Comparing methods with experiment: band gap

trigonal Ge2Sb2Te5: calculated: GW (G0W0@HSE06) 0.63 eV; GW (G0W0@PBE) 0.48 eV; GGA-PBE 0.25 eV | expt.: 0.5 eV (optical gap, hexagonal)
Ca2V2O7 (P-1): calculated: GW (G0W0@r2SCAN) 5.17 eV; LDA 2.80 eV; GGA-PBEsol 2.87 eV | expt.: 2.67 eV (powder, UV-visible absorption edge)
IrSi3 (P63mc): calculated: r²SCAN 0.00 eV | expt.: 0 eV (hexagonal, a metal, no gap)
EuPtGe (P213): calculated: HSE 0.00 eV; GGA-PBEsol 0.00 eV; r²SCAN 0.00 eV | expt.: 0 eV (metallic, no gap)